First-principles data

| compound | symmetry | system | theory | cell volume per atom [Å³/atom] | experiment |
|---|---|---|---|---|---|
| HgZnTe2 | P3m1 | - | HSE06 hybrid DFT | 32.2 | - |
| AlGe$_{2}$Sb | I$\bar{4}$2d | biaxially strained by +0.8% in the (001) plane | MS1 | 26.8 | - |
| SnPbSSe | R3m | - | r2SCAN meta-GGA | 27.2 | - |
| silicon carbide | P$\bar{6}$m2 | - | GFN1-xTB (tight binding) | 16.0 | SiC (27-layer polytype, R3m): volume 10.34 Å³/atom (diffraction) |
| W$_{5}$Nb$_{2}$ | R$\bar{3}$m | - | PET-MAD-S 1.6 (machine-learned potential) | 16.5 | - |
| PtMo$_{2}$Ti$_{3}$ | P4/mmm | - | HISS | 15.4 | - |
| GaAlNP | R3m | +1% biaxial strain in the (0001) plane | TM | 15.6 | - |
| Ga4CO4 | I-4 | - | HSE06 hybrid DFT | 13.0 | - |
| CuV | P4/nmm | at p = 16 GPa | DFT-LDA | 11.2 | - |
| AlCoIrHf | F$\bar{4}$3m | - | r2SCAN meta-GGA | 14.8 | - |
| Li$_{2}$CsSeCl | I4mm | - | HSE06 hybrid DFT | 26.1 | - |
| lithium oxide | Fm$\bar{3}$m | - | PBEsol+D3(BJ) | 7.7 | volume 8.23 Å³/atom (diffraction) |